Computed values

Calculations on wurtzite CdO with HSE06 yield a calculated energy band gap of 1.12 eV. When CdO (Fm-3m) is measured, the optical gap is 2.3 eV.
With CAM-B3LYP, we obtain for Ga2GeTe in I-42d (+1% biaxial strain in the (001) plane) a calculated energy band gap of 3.01 eV.
With LDA, we obtain for orthorhombic Al1 As4 Ga2 In1 in #38 (remark: doubtful: the gap is so narrow that the bands may be crossed or inverted) a calculated energy band gap of 0.12 eV.
With HSE06, we obtain for La4ZnIn in P4/mmm a calculated energy band gap of 0.00 eV.
With vdW-DF2, we obtain for rhombohedral La1 Ni2 Si1 in #166 a calculated energy band gap of 0.00 eV.
Calculations on tetragonal Ga3 Ir1 La1 in #107 with HSE06 yield a calculated energy band gap of 0.00 eV.
Calculations on orthorhombic Lu1 Si1 in #63 with HSE12s+SOC yield a calculated energy band gap of 0.00 eV. In the lab, it shows a band gap of 0 eV (metallic, no gap).
With ωB97X, we obtain for orthorhombic Mg2 O1 S1 in #59 (external pressure of 2 GPa) a calculated energy band gap of 9.43 eV.
Calculations on orthorhombic Al1 As1 O4 in #63 with evGW0@r2SCAN yield a calculated energy band gap of 6.45 eV.
Calculations on tetragonal Ag1 Al1 S2 in #115 (external pressure of 1.5 GPa) with HSE06 yield a calculated energy band gap of 2.76 eV. Experiment gives Ag1 Al1 S2 (I-42d) at ambient pressure a band gap of 3.13 eV (single crystal, room-temperature gap).
Calculations on monoclinic I5 Li1 Sn2 in #5 (under uniaxial strain of +1% in the [100] direction) with HSE12s+SOC yield a calculated energy band gap of 1.55 eV.
Calculations on tetragonal Ga4 In1 P5 in #119 with GW (G0W0 from HSE06) yield a calculated energy band gap of 2.18 eV.
Calculations on hexagonal Ge1 N2 P1 Ti4 in #187 with HISS yield a calculated energy band gap of 0.00 eV.
With HSE06, we obtain for orthorhombic Al3 As2 Ga1 P2 in #25 (external pressure of 4.5 GPa) a calculated energy band gap of 2.02 eV.
With BLYP, we obtain for rhombohedral Al1 Ga1 In2 P4 in #160 a calculated energy band gap of 0.87 eV. Experimentally, Al0.25Ga0.25In0.5P (alloy, F-43m) has a band gap of 2.25 eV (disordered alloy, at direct-indirect crossover composition).
With r2SCAN+D3(BJ)-ATM+SOC, we obtain for hexagonal Al1 N2 Ti4 Zn1 in #187 a calculated energy band gap of 0.00 eV.
With optB88-vdW, we obtain for tetragonal Al1 Se1 Zr1 in #129 a calculated energy band gap of 0.00 eV.
Calculations on rhombohedral In7 P2 Sb5 in #160 with HSE06 yield a calculated energy band gap of 0.00 eV.
With HSE06, we obtain for hexagonal Re3 Ru5 in #187 a calculated energy band gap of 0.00 eV.
Calculations on In3NAsSb in P3m1 (-1% uniaxial strain along [1-100]) with HSE12 yield a calculated energy band gap of 0.00 eV.
With HSE06, we obtain for tetragonal Bi1 Cu1 O1 Se1 in #129 (external pressure of 12 GPa) a calculated energy band gap of 1.51 eV. Measurements on Bi1 Cu1 O1 Se1 (ZrSiCuAs type, P4/nmm) at ambient pressure find a band gap of 0.8 eV (indirect).
Calculations on trigonal Pb2 Se1 Te1 in #156 (external pressure of 0.5 GPa) with HSE06 yield a calculated energy band gap of 1.26 eV. Experimentally, PbSe0.5Te0.5 (alloy, Fm-3m) at ambient pressure has a band gap of 0.3 eV (300 K, optical gap).
With r2SCAN+rVV10, we obtain for tetragonal Br2 F4 Ge1 Rb2 in #139 (under biaxial strain of +2.25% in the (100) plane, other dimensions fixed) a calculated energy band gap of 4.42 eV.
With HSE06, we obtain for trigonal C4 Hf1 Sn2 Ti1 in #156 (under biaxial strain of -3% in the (11-20) plane, other dimensions fixed) a calculated energy band gap of 1.81 eV.
With WC, we obtain for tetragonal SrHfO3 in I4/mcm (+1% biaxial strain in the (001) plane) a calculated energy band gap of 4.02 eV. In experiments on unstrained SrHfO3 (cubic perovskite, Pm-3m), the band gap is 6.1 eV.
Calculations on orthorhombic Al1 As5 Ga2 In2 in #44 with LMBJ yield a calculated energy band gap of 1.20 eV.
With B3PW91, we obtain for cubic Al1 Ba1 Hf1 Ir1 in #216 a calculated energy band gap of 0.84 eV.
With r2SCAN, we obtain for trigonal As2 Ga5 N6 Sb3 in #156 a calculated energy band gap of 0.00 eV.
With DD-RSH-CAM, we obtain for orthorhombic Cd1 O6 Ta2 in #44 (lattice fixed to that of ZnTa2O6) a calculated energy band gap of 5.41 eV.
With RS-DDH, we obtain for Mg3CdO4 in Imm2 a calculated energy band gap of 4.27 eV.
With HSE06, we obtain for orthorhombic Mo9 Nb1 W2 in #71 a calculated energy band gap of 0.00 eV.
Calculations on tetragonal In1 Ta3 in #123 (under uniaxial strain of +0.8% in the [001] direction) with rMS-RPBEl yield a calculated energy band gap of 0.00 eV.